cubic BaZrO3 in Pm-3m, +2% biaxial strain in the (110) plane, other dimensions held by PBEsol → calculated smallest valence-to-conduction band gap at the same k-point 3.162 eV; vs lab value: unstrained BaZrO3 (cubic perovskite, Pm-3m): smallest direct gap 4.89 eV (UV-visible transmittance)
Sr2FeNiO6 in P4/mmm, +1.12% shear strain between [001] and [100] by PBE → average nearest-neighbor distance 2.058 angstrom, smallest first-neighbour distance of nickel 1.927 angstrom, longest Ni bond length in the first coordination shell 1.942 angstrom